Within PBEsol0, CuAg$_2$TeS$_3$I (space group No. 8) is found to have a computed bandgap energy of 2.04 eV.
Within DFT-PBE, ScAlN$_2$ (space group No. 141) is found to have a relative energy E$_{rel}$ (reference: P3m1 structure) of -18.58 meV/atom.
Within DFT-PBE, Ti$_2$NF$_2$Cl (space group No. 47) is found to have a N(E) within ~0.2 eV of E$_F$ of 0.426 states/eV per atom.
Within SevenNet-l3i5 (machine-learned potential), a nanosheet of SnP$_2$S$_6$ (biaxially strained in plane by +4%) is found to have a strain energy of 13.51 meV/atom and an average in-plane stress (tensile positive) of 1.345 N/m.
Pt (space group No. 225) was studied in DFT-PBE, where its V/N equals 15.6 Å3/atom. As measured, Pt (Fm-3m) has a volume of 15.09 Å³/atom (diffraction).
Y5Ni2Bi (space group I4/mcm) (+2.4% biaxial strain in the (001) plane) was studied in DFT-PBEsol, where its relative change in the (001) interplanar spacing equals -2.982 %.
Within rev-vdW-DF2, Ge$_4$SSe$_2$Te (space group No. 6) is found to have a ΔH$_f$ of -0.22 eV atom⁻¹.
Fe$_3$Ni$_2$ (space group No. 12) (+2.4% biaxial strain parallel to (100)) was studied in DFT-r2SCAN, where its computed bandgap energy equals 0.00 eV.
Within DFT-r2SCAN, BaCoFeF$_7$ (space group No. 5) is found to have a maximum atom-resolved spin moment of 4.250 μ_B.
Within DFT-PBEsol, Hf$_3$ZrO$_8$ (space group No. 111) (uniaxial [001] strain of -1%) is found to have a low-frequency dielectric constant of 61.9.
IrPdSi$_2$ (space group No. 31) was studied in DFT-PBEsol, where its N(E) within ~0.2 eV of E$_F$ equals 0.188 states/eV per atom.
Ni6MnS8 (space group Fm-3m) was studied in DFT-PBEsol, where its net magnetic moment μ equals 0.18 μB per atom.